Ag₃Rb₃Sb₂ (space group R-3m, no. 166)
functional: DFT-HSE06
calculated direct band gap: 1.91 eV

CuKH₂ (space group I4/mcm, no. 140)
functional: DFT-HSE06
calculated direct band gap: 2.75 eV

HfFr₂Cl₆ (space group P-31m, no. 162)
functional: HSEsol
calculated direct band gap: 5.57 eV
density: 4.02 g/cm3
ΔE vs. competing phases: 99 meV/atom

Os3As2P4 (space group Pnnm)
functional: DFT-HSE06
calculated direct band gap: 1.72 eV
calculated SOC-corrected band gap: 1.27 eV

Ba2ZnN2 (space group I4/mmm)
functional: DFT-HSE06
calculated direct band gap: 1.34 eV

Sb₂O₃ (space group P6₃, no. 173)
functional: DFT-PBE
calculated direct band gap: 3.70 eV
observed: Sb2O3 (Pccn): band gap 3.32 eV (powder, UV-Vis diffuse reflectance)

Ti₂Cs₂O₅ (space group C2/m, no. 12)
functional: DFT-HSE06
calculated direct band gap: 5.17 eV

CrAlS₃ (space group C2, no. 5)
functional: DFT-PBE
calculated direct band gap: 0.73 eV

Hf₅Bi₂S₁₃ (space group C2/m, no. 12)
functional: r2SCAN+rVV10
calculated direct band gap: 1.28 eV

In₂ZnTe₂Se₂ (space group C2, no. 5)
functional: DFT-HSE06
calculated direct band gap: 1.48 eV

defect chalcopyrite Al₂HgSe₄ (space group I-4, no. 82)
functional: HSEsol
calculated direct band gap: 2.43 eV
density: 5.38 g/cm3
ΔE vs. competing phases: -17 meV/atom
observed: Al2HgSe4 (spinel, Fd-3m): density 6.06 g/cm³ (metastable high-pressure phase, X-ray density)

AlLiRb₂F₆ (space group Fm-3m, no. 225)
functional: DFT-PBEsol
calculated direct band gap: 7.52 eV

GeH₃Br (space group P2₁/c, no. 14)
functional: DFT-HSE06
calculated direct band gap: 5.48 eV

CoSbS (space group P213)
functional: DFT-PBE
calculated direct band gap: 0.73 eV
observed: CoSbS (Pbca): band gap 0.69 eV (undoped, from high-temperature resistivity, Arrhenius fit of resistivity)

Au₂RbCs (space group Amm2, no. 38)
functional: DFT-HSE06
calculated direct band gap: 0.33 eV

FeHPO4 (space group P21)
functional: r2SCAN+U
calculated direct band gap: 3.49 eV